DFT results

At the r²SCAN+rVV10 level, SnHg2Se4 in I-4 shows a mean atomic volume of 28.1 Å³ per atom. In the lab, it shows a volume of 27.55 Å³/atom (diffraction).
According to r²SCAN+rVV10, ZnScGaO4 in P4122 has a mean atomic volume of 11.0 Å³ per atom.
According to optB86b-vdW, monoclinic nitrogen tetroxide in P2_1/c has a mean atomic volume of 13.1 Å³ per atom. Experimentally, it has a volume of 13.54 Å³/atom (228 K, diffraction).
According to DFT (r2SCAN), Y2BC2 in I4/mmm has a mean atomic volume of 14.5 Å³ per atom.
At the HSE06+D3 level, AlBe2CuTe4 in I-42m shows a mean atomic volume of 23.7 Å³ per atom.
According to DFT (r2SCAN), YMn2Si2 in I4/mmm has a mean atomic volume of 15.8 Å³ per atom.
At the r²SCAN+rVV10 level, SmCuS2 in P21/c shows a mean atomic volume of 19.1 Å³ per atom. When SmCuS2 (P21/c) is measured, the volume is 19.28 Å³/atom (diffraction).
At the DFT (r2SCAN) level, In3NbTi4 in I4/mmm shows a mean atomic volume of 18.5 Å³ per atom.
According to DFT (r2SCAN), CoCe3C4 in Immm has a mean atomic volume of 14.5 Å³ per atom.
At the r²SCAN+rVV10 level, Cu2Y3 in P4/mbm shows a mean atomic volume of 23.3 Å³ per atom.
According to DFT (r2SCAN), Rh2UO6 in P42/mnm has a mean atomic volume of 11.8 Å³ per atom.
According to hybrid DFT (HSE06), strontianite (strontium carbonate) in Pnma has a mean atomic volume of 13.1 Å³ per atom. In the lab, SrCO3 (Pnma) shows a volume of 12.76 Å³/atom (diffraction).
According to DFT (r2SCAN), BeHg3Te4 in P-43m has a mean atomic volume of 31.9 Å³ per atom.
According to r²SCAN+U, NiTiO3 in R3c has a mean atomic volume of 10.1 Å³ per atom. As measured, NiTiO3 (R-3) has a volume of 10.08 Å³/atom (diffraction).
According to r²SCAN+rVV10, ordered Mg0.5Zn0.5Se in Pmn2_1 has a mean atomic volume of 24.2 Å³ per atom.
At the r²SCAN+U level, NiMg2O3 in C2/m shows a mean atomic volume of 9.2 Å³ per atom.